Computed values

crystal	symmetry	case	expt.	theory	remark	result
TiBrCl	P4/nmm, no. 129	(100) face, 6.9 Å thick film	-	PBE	-	largest local spin magnetic moment μ<sub>spin</sub> 1.654 μB
VNbO4	P21/c	neutral Nb vacancy, 36-atom cell	-	HSE06	-	total magnetization of the cell 7 μB; largest local spin magnetic moment μ<sub>spin</sub> 1.341 μB
MgAl2H8	-	Pb substituting for Al in a sheet, 1 in 8	-	HSE06	-	calculated width of the largest electronic gap close to E<sub>F</sub> 3.437 eV; calculated gap between the highest occupied and lowest unoccupied levels 0.804 eV; largest local spin magnetic moment μ<sub>spin</sub> 0.148 μB
LiOs<sub>2</sub>AgO<sub>6</sub>	R32, no. 155	B substitutional on O (B<sub>O</sub>) (next to 1 Li and 2 Os), 1-in-24 replacement	-	PBE	doubtful: it includes the strain energy of another functional's geometry	ΔE<sub>sub</sub> 3.39 eV
HfZr2N3	P-3m1	-	-	LDA	-	a 3.185 Å; cell length c 7.824 Å; density 9.732 g cm⁻³; mean nearest-neighbour (NN) spacing 2.240 Å; minimum atomic pair distance r<sub>min</sub> 2.225 Å
SrPbZrHfO<sub>6</sub>	I-4, no. 82	-	-	optB88-vdW	doubtful	electron effective mass m* 0.49 m_e
AlGa<sub>3</sub>O<sub>6</sub>	Cm, no. 8	-	Al0.5Ga1.5O3 (alloy, monoclinic beta, C2/m): band gap 5.15 eV (film, XPS energy loss onset)	HSE03	-	calculated energy gap 4.07 eV
Rb<sub>2</sub>Sn<sub>2</sub>O<sub>3</sub>	R-3m, no. 166	neutral vacancy on the Rb sublattice (V<sub>Rb</sub>) (site 2 of 2), supercell of 28 atoms	-	PBE	-	mean radial shift ⟨Δr⟩ of the defect's first neighbours (negative if inward) 0.183 Å; maximum change in position of a host atom 0.190 Å
TaPbS<sub>2</sub>	P-6m2, no. 187	-	-	LDA	-	a 3.301 Å; cell length c 8.837 Å; density 9.003 g cm⁻³; mean nearest-neighbour (NN) spacing 2.557 Å; average distance d<sub>avg</sub> from S to the 3 nearest atoms 2.450 Å
wurtzite AgBr	P63mc	(11-20) surface, 13.1 Å film	bulk AgBr (Fm-3m): band gap 2.5 eV (powder, UV-vis diffuse reflectance)	PBE	-	calculated energy gap 1.56 eV
LaTi2TaO8	I-4m2	Ga substituting for Ti (site 1 of 2), 1 in 6	-	PBE	-	a 7.055 Å; cell length c 6.441 Å; ⟨d<sub>NN</sub>⟩ (dopant site, 4-fold coordination) 1.883 Å; ΔV/V (per-atom volumes) -0.316 %
TiGeSi	Imm2, no. 44	(010) face, 8.7 Å thick film	-	MACE-MPA-0 (machine-learned potential)	doubtful	surface formation energy 1.59 J m-2
α-Zr	-	neutral vacancy (V<sub>Zr</sub>), relative to the pure elements, supercell of 36 atoms	Zr (β (bcc), Im-3m): vacancy formation energy 1.75 eV	PET-MAD-S 1.6 (machine-learned potential)	-	defect formation energy 2.14 eV
InB3P2Sb2	R3m	(11-20) surface, 9.3 Å film	-	HSE03	-	electron affinity (EA) 4.21 eV
MgZnSe2	P-4m2	Ga substituting for Mg, 1 in 8	-	PBE	-	total magnetization of the cell 0.926 μB; largest local spin magnetic moment μ<sub>spin</sub> 0.183 μB
Hf<sub>4</sub>CN<sub>3</sub>	I4/mmm, no. 139	B substitutional on N (B<sub>N</sub>) (site 2 of 2), 6.67% B doping	-	PBEsol	-	density of states N(E) averaged over approximately E<sub>F</sub> ± 0.4 eV 0.236 states/eV per atom
CaAg	Cmcm, no. 63	(010) face, 11.4 Å thick film	-	PBE	doubtful	surface formation energy 0.53 J m-2
Ge<sub>5</sub>Sn<sub>3</sub>	Pm, no. 6	-	-	PBEsol	-	a 6.971 Å; lattice parameter b 4.233 Å; cell length c 7.337 Å; angle between the a and c axes of the conventional cell 90.01 degrees
RbLiS	P4/nmm	Sb substituting for S, 1 in 8	-	optB88-vdW	-	ΔE<sub>sub</sub> 3.99 eV
PtZn<sub>2</sub>	Fm-3m, no. 225	Au substitutional on Pt (Au<sub>Pt</sub>), 1-in-8 replacement	-	r2SCAN	-	density of states N(E) averaged over approximately E<sub>F</sub> ± 0.4 eV 0.310 states/eV per atom
RuCoAl<sub>2</sub>	P4/mmm, no. 123	(110) face, 6.2 Å thick film	-	PBEsol	-	work function 4.87 eV
BaSi<sub>2</sub>	P6/mmm, no. 191	neutral vacancy on the Ba sublattice (V<sub>Ba</sub>), Ba-rich environment, 36 atoms per supercell	-	PET-OMat-S (machine-learned potential)	-	defect formation energy 2.64 eV
Sr2LaRuO6	R-3, no. 148	neutral oxygen vacancy defect, 30 atoms/cell	-	PBEsol	not the ground state	total magnetization of the cell 5 μB; largest local spin magnetic moment μ<sub>spin</sub> 1.208 μB
NiFe	R-3m	(10-10) surface, 3.6 Å film	-	PBEsol	-	work function 4.69 eV
Ta2Hf2CN3	P-6m2	Mo substituting for Hf, 1 in 8	-	PBE	-	ΔE<sub>sub</sub> 2.58 eV
InCl	Cmcm, no. 63	(001) face, 13.4 Å thick film	-	PBEsol	-	electron affinity (EA) 3.43 eV
SnPtSe4	C2/m	-	-	LDA	-	density of states N(E) averaged over approximately E<sub>F</sub> ± 0.2 eV 0.154 states/eV per atom
Al<sub>2</sub>In<sub>3</sub>P<sub>3</sub>Sb<sub>2</sub>	Cm, no. 8	-	-	PBE	-	electron effective mass m* 0.06 m_e
Sc2O3	C2/m	(100) surface, 22.6 Å film	-	PW91	doubtful: it includes the strain energy of another functional's geometry	surface formation energy 0.95 J m-2
TaPt<sub>3</sub>S<sub>8</sub>	-	sheet	-	PBEsol	doubtful	density of states N(E) averaged over approximately E<sub>F</sub> ± 0.4 eV 0.269 states/eV per atom
W<sub>3</sub>MoSi<sub>8</sub>	Cmmm, no. 65	(010) face, 11.8 Å thick film	-	PW91	-	work function 4.52 eV
Na<sub>3</sub>BSe<sub>2</sub>S	Cc, no. 9	-	-	r2SCAN+D3(BJ)	-	calculated energy gap 2.58 eV